Computed values

PET-OMat-S (machine-learned potential) run on Pd5Sn (R32) finished: elastic constant C44 = 29.78 GPa, Poisson's ratio (Hill average) = 0.384, longitudinal speed of sound in a polycrystal = 4.195 km/s, transverse speed of sound in a polycrystal = 1.819 km/s, elastic Debye temperature = 242.4 K
HSE06 run on triclinic Cs3KH4O4 (P1, #1) finished: computed smallest direct gap = 5.288 eV
PBEsol run on rock-salt BaO, +2.4% biaxial strain in the (001) plane (remark: without LO-TO splitting) finished: highest zone-center phonon frequency = 139 cm-1; vs measured: unstrained BaO (Fm-3m): highest zone-centre phonon 146 cm⁻¹ (infrared TO mode)
LDA run on monoclinic Sr2Ge4Sb3As (Cm, #8) (remark: doubtful: it includes the strain energy of another functional's geometry) finished: formation energy = -0.3 eV/atom